Computed values

DFT (PBEsol) predicts that Sn on the Al site (site 1 of 3) in RhCo<sub>5</sub>Al<sub>6</sub> (P4/mmm, No. 123) (substituted fraction x = 1/24) has an average DOS within approximately ±0.4 eV of the Fermi level of 0.492 states/eV per atom, an electron spin polarization in an energy window around E<sub>F</sub> of 2.57 %, a net spin magnetic moment per cell of 0.684 μB and a largest atomic spin magnetic moment of 0.178 μB.

DFT (r2SCAN) gives Mo<sub>2</sub>Pd<sub>3</sub> (I4/mmm, No. 139) an E<sub>form</sub> of -0.03 eV/atom.

hybrid DFT (HSE06) gives Mg<sub>2</sub>Cd<sub>3</sub>HgTe<sub>6</sub> (P3m1, No. 156) a theoretical largest energy gap near the Fermi level of 1.284 eV and a theoretical HOMO-LUMO energy gap ΔE<sub>HL</sub> of 1.284 eV.

PET-MAD-S 1.6+D3(BJ) (machine-learned potential) gives a sheet of InGaSTe (R3m) (1 layer) an E<sub>form</sub> of -0.51 eV/atom.

hybrid DFT (HSE06) gives the (010) surface of PbSnS<sub>2</sub> (C2/m, No. 12) (film thickness 12.3 Å) (remark: doubtful: the cells may differ in a second way, such as a distortion that only some of them made, so their differences needn't come from the stated change) a theoretical band gap E<sub>g</sub> of 1.49 eV. Measurements on bulk PbSnS2 (Pnma) find an optical gap of 1.05 eV.

DFT (PBEsol) predicts that Ba<sub>2</sub>AgZn<sub>4</sub>Ge<sub>3</sub> (P-4m2, No. 115) has an average DOS within approximately ±0.4 eV of the Fermi level of 0.342 states/eV per atom.

DFT (LDA) gives In on the Cd site in MgCdI<sub>4</sub> (R-3m, No. 166) (substituted fraction x = 1/4) (remark: doubtful: the moment doesn't fit the electron count, so bands are partly filled on this k-mesh) a theoretical largest energy gap near the Fermi level of 0.900 eV and a theoretical HOMO-LUMO energy gap ΔE<sub>HL</sub> of 0.000 eV.

OFR2 gives a neutral As-on-Ni antisite in Nb<sub>4</sub>NiAs (P4/mcc, No. 124) (supercell size: 24 atoms) an average DOS within approximately ±0.4 eV of the Fermi level of 0.805 states/eV per atom.

DFT (PBEsol) predicts that Co8BC3 (C2/m) (remark: doubtful: it relaxed to a cell whose proportions differ from the given one's by over 8%) has an E<sub>form</sub> of 0.00 eV/atom.

DFT (r2SCAN) gives a neutral Te-on-S antisite (site 2 of 2) in Zn<sub>4</sub>S<sub>3</sub>Te (P-4m2, No. 115) (32-atom supercell, elemental reference states) a ΔE<sub>f</sub> of 1.22 eV.

hybrid DFT (HSE06) gives Sn on the Sb site (next to 1 Ga and 3 In) in In<sub>2</sub>Ga<sub>6</sub>As<sub>5</sub>Sb<sub>3</sub> (P3m1, No. 156) (substituted fraction x = 1/9) a theoretical HOMO-LUMO energy gap ΔE<sub>HL</sub> of 0.000 eV.

DFT (r2SCAN) gives P on the N site (next to 2 Nb and 4 Ti) in Ti<sub>3</sub>Nb<sub>2</sub>C<sub>2</sub>N<sub>3</sub> (I4/mmm, No. 139) (substituted fraction x = 1/15) an a-axis length of 3.095 Å, a c of 21.97 Å, a ⟨d<sub>NN</sub>⟩ (dopant site, 6-fold coordination) of 2.405 Å and a change in cell volume per atom of 2.479 %.

SG4 gives Br on the Se site (site 2 of 4) in HfSnS<sub>2</sub>Se<sub>2</sub> (P3m1, No. 156) (substituted fraction x = 1/16) a theoretical HOMO-LUMO energy gap ΔE<sub>HL</sub> of 0.000 eV.

mBEEF predicts that the (001) surface of Ru<sub>5</sub>Pt<sub>4</sub> (I4/mmm, No. 139) (film thickness 7.6 Å) (remark: doubtful: it includes the strain energy of another functional's geometry) has an E<sub>surf</sub> of 2.72 J/m2.

HISS predicts that a sheet of HfSeTe (Cm, No. 8) (1-layer slab) (remark: doubtful: this k-mesh is coarse for a metal) has a VBM depth below vacuum of 5.39 eV.

DFT (r2SCAN) predicts that Mo<sub>3</sub>VSe<sub>4</sub>Te<sub>4</sub> (P1, No. 1) has an average DOS within approximately ±0.4 eV of the Fermi level of 0.379 states/eV per atom, an electron spin polarization in an energy window around E<sub>F</sub> of -10.23 % and a largest atomic spin magnetic moment of 0.923 μB.

DFT (r2SCAN) predicts that a neutral O vacancy (3-fold site) in AlPO4 (Cmcm) (48-atom cell) has a displacement d<sub>max</sub> of the most displaced host atom of 0.156 Å.

DFT (r2SCAN) predicts that YBi<sub>5</sub>Sc<sub>2</sub>O<sub>12</sub> (P1, No. 1) has an electron effective mass m* of 1.28 m0.

HSE03 predicts that wurtzite cadmium telluride has a theoretical largest energy gap near the Fermi level of 1.396 eV and a theoretical HOMO-LUMO energy gap ΔE<sub>HL</sub> of 1.396 eV. Experiment gives CdTe (P63mc) a band gap of 1.47 eV (film, UV-Vis absorption).

DFT (r2SCAN) gives Ba3SrSb4O14 (Amm2) an average distance d<sub>avg</sub> from Ba to the 6 nearest atoms of 2.713 Å.

DFT (PBEsol) gives SrTeF<sub>6</sub> (C2/m, No. 12) an E<sub>form</sub> of -2.77 eV/atom.

PBEsol+DMFT gives a neutral missing Se atom (5-fold site) in Co<sub>9</sub>Se<sub>8</sub> (I4/mmm, No. 139) (supercell size: 34 atoms) a maximum PM-phase persistent d-shell moment of 0.828 μB and a maximum short-time (τ = 0) d-shell moment of 1.609 μB.

r²SCAN+SOC gives a neutral missing Al atom in Zr<sub>6</sub>InAl (Pm-3, No. 200) (32-atom supercell, elemental reference states) a ΔE<sub>f</sub> of 3.80 eV.

DFT (r2SCAN) predicts that the (0001) surface of C40 niobium disilicide (film thickness 11.0 Å) has a vacuum work function of 4.06 eV. Measurements on NbSi2 (P6222) find a work function of 4.34 eV.

r²SCAN+D4 predicts that Al<sub>5</sub>GaSi<sub>6</sub>P<sub>6</sub> (Cm, No. 8) has a V/N of 20.3 A^3/atom.

DFT (PBEsol) predicts that Pd7Ag2 (P-31m) has a compression modulus of 183 GPa.

r²SCAN+D3(BJ)-ATM predicts that Cl on the O site (site 1 of 2) in six-layer hexagonal barium ruthenate (substituted fraction x = 1/18) has an average DOS within approximately ±0.4 eV of the Fermi level of 0.665 states/eV per atom.

DFT (r2SCAN) predicts that Co on the Ir site in YIrZn (Cmcm, No. 63) (substituted fraction x = 1/12) has a substitution energy of 1.77 eV.

DFT (PBEsol) predicts that BaMg<sub>2</sub>SbBi (Cm, No. 8) has a V/N of 32.5 A^3/atom.

DFT (r2SCAN) predicts that NbNi<sub>17</sub> (C2/m, No. 12) (middle impurity pair) (remark: doubtful: it includes the strain energy of another functional's geometry) has a pairwise interaction energy ΔE<sub>int</sub> (positive = repulsive) of -0.387 eV.

vdW-DF-cx predicts that a neutral native Hf interstitial in La<sub>2</sub>HfO<sub>5</sub> (C2/c, No. 15) (supercell size: 48 atoms) (remark: doubtful: differences from other cells or methods may come from unequal k-meshes, smearings or other settings) has a largest atomic spin magnetic moment of 0.648 μB.

SevenNet-0 (machine-learned potential) gives a neutral missing Cu atom in PdCuAl<sub>2</sub> (P4/mmm, No. 123) (32-atom supercell, elemental reference states) (remark: doubtful: it relaxed to a cell whose proportions differ from the given one's by over 8%) a ΔE<sub>f</sub> of 0.29 eV.